Simulation summary

Crystal	Symmetry	System	observed	Method	Calculated E_gap [eV]
hexagonal Sc3NiAl3Si2	P-62m, No. 189	-	-	HISS	0.00
BaMg2Si2	I4/mmm	(100) surface, 6.9 Å film	-	HSE06	0.00
In2PBi	I-42d	(110) surface, 8.9 Å film	-	WC	0.70
tetragonal MoNi4(100) slab	I4/m, No. 87	5.7 Å thick film	bulk MoNi4 (I4/m): band gap = 0 eV (metallic, no gap)	PBEsol	0.00